Calculated properties

tetragonal YLiO2
functional: DFT-HSE06
calculated band gap: 5.91 eV

orthorhombic V2SiP [Pmn21]
functional: DFT-r2SCAN
calculated band gap: 0.00 eV

orthorhombic sodium ferrite [Ima2]
functional: BEEF-vdW
calculated band gap: 1.70 eV

monoclinic TiSb2S5 [P2]
functional: vdW-DF-cx
calculated band gap: 1.02 eV

TlFe2S3 [Cmcm]
functional: DFT-HSE06
calculated band gap: 2.28 eV

orthorhombic YBS3 [Pna21]
functional: DFT-PBE
calculated band gap: 2.29 eV

tetragonal BiSr2Cs2As [P4mm]
functional: DFT-HSE06
calculated band gap: 1.53 eV

rhombohedral ScTeI [R3m]
functional: r²SCAN+rVV10
calculated band gap: 1.44 eV

LiTl2AlF6 [P4/mmm]
functional: DFT-HSE06
calculated band gap: 5.03 eV

Rb2SnI [I-42m]
functional: DFT-HSE06
calculated band gap: 1.29 eV

tetragonal TlLiO2 [I41/amd]
functional: DFT-r2SCAN
calculated band gap: 0.59 eV

K2NaInP2 [Ibam]
functional: DFT-HSE06
calculated band gap: 1.81 eV

trigonal TcVBr6 [P31m]
functional: r²SCAN+U+rVV10
calculated band gap: 0.87 eV

PbCl2-type thorium(IV) sulfide [Pnma]
functional: HSEsol
calculated band gap: 1.54 eV

orthorhombic lithium monophosphide [Pna21]
functional: DFT-HSE06
calculated band gap: 1.86 eV

HgMoO4 [C2/c]
functional: TASK
calculated band gap: 3.02 eV

hexagonal IrTeCl [P63mc], start: r²SCAN
functional: GW (G₀W₀@r²SCAN)
calculated band gap: 2.17 eV

monoclinic KBPO4F [Cc]
functional: r²SCAN0
calculated band gap: 9.45 eV

FePd2Cd [I4/mmm]
functional: DFT-r2SCAN
calculated band gap: 0.00 eV

LaYMn2O6 [Pmc21]
functional: r²SCAN+U
calculated band gap: 0.27 eV

Y3Ni11B4 [P6/mmm]
functional: DFT-r2SCAN
calculated band gap: 0.00 eV

ZrSnS3 [Pnma], start: r²SCAN
functional: GW (G₀W₀@r²SCAN)
calculated band gap: 1.81 eV
expt.: band gap = 1.21 eV (powder, optical measurement)

orthorhombic Al2AuGd [Cmcm]
functional: DFT-r2SCAN
calculated band gap: 0.00 eV

triclinic IrLi3O4 [P-1]
functional: DFT-PBE
calculated band gap: 0.00 eV